Compound; Space group; System; Method; Result; experimental value
TaWS2Te2; P-6m2; P substituting for Te, 1 in 8; r²SCAN+D3(BJ); "lattice parameter a 3.400 Å; unit cell dimension c 13.07 Å; mean dopant–neighbour distance over the 3 closest atoms 2.375 Å; relative change in volume per atom -1.487 %"; -
HfZr2NbN4(110) slab; P4/mmm; t_film = 6.7 Å; r²SCAN+D3(BJ)-ATM; specific surface energy 1.81 J/m²; -
LiGaS2; Cm; -; SevenNet-l3i5 (machine-learned potential); cell volume per atom 18.3 A^3/atom; LiGaS2 (Pna21): volume 20.01 Å³/atom (diffraction)
FrCs2NbO4; I-42m; -; r2SCAN meta-GGA; enthalpy of formation -2.32 eV/atom; -
Mg4PdAg2; R-3m; -; AM05; DOS near EF (about ±0.4 eV) 0.331 states/eV per atom; -
ordered Zn0.1Cd0.3Hg0.6S0.4Te0.6; Pm; -; r2SCAN meta-GGA; "average bond length from Cd to its 4 closest atoms 2.660 Å; average bond length from Zn to its 4 closest atoms 2.576 Å"; -
Ba3SiO5; I4/mcm; Br substituting for O (next to 6 Ba), 1 in 20; MGGAC; "total spin moment per cell 1.006 Bohr magnetons; maximum spin magnetic moment on a single atom 0.038 Bohr magnetons"; -
ZnHfN2(11-20) slab; P3m1; t_film = 9.7 Å; HSE12; ionization potential 5.04 eV; -